DFT results

compound, space group, case, method, calculated smallest direct gap [eV], observed
lithium niobite (LiNbO2), -, -2% (11-20) biaxial strain, HSE06@PBE, 2.217, -
antifluorite lithium selenide, -, -, DFT-LDA, 3.181, -
β-Cu2HgI4, I-42m, +2.4% uniaxial strain along [110], DFT (PBE), 0.600, "Cu2HgI4 (I-42m): band gap 1.96 eV (film, optical measurement)"
rhombohedral ordered Ga1.5Al0.5O3, #146, +2% (0001) biaxial strain, PBE0@PBE, 5.015, "Ga1.5Al0.5O3 (alloy, monoclinic beta, C2/m): band gap 5.15 eV (film, XPS energy loss onset)"
monoclinic CaH4MgO4, #12, -, r2SCAN+D3(BJ), 4.873, -
tetragonal ordered InP0.5As0.5, #115, P = 2 GPa, hybrid DFT (HSE06), 1.140, -
Cu3N, Pm-3m, -3.6% uniaxial strain along [001], hybrid DFT (HSE06), 1.485, "Cu3N (Pm-3m): smallest direct gap 2.15 eV (film, direct, activated reactive evaporation)"
ordered GaSe0.5S0.5, -, 2D sheet, DFT (PBEsol), 2.371, -
beta-cesium chloride, -, -, HSE06@PBE, 6.365, CsCl (Pm-3m): band gap 8.3 eV
SiGeN2F2, Cmmm, at 6 GPa, GW (G0W0 from PBE), 3.157, -
monoclinic ordered Sn0.25Si0.75O2, #5, at the lattice parameters of GeSi3O8, HSE03, 5.005, -
CdI2-type hafnium diselenide, -, -, HSE03, 1.938, "smallest direct gap 2.02 eV (1T, reflectivity)"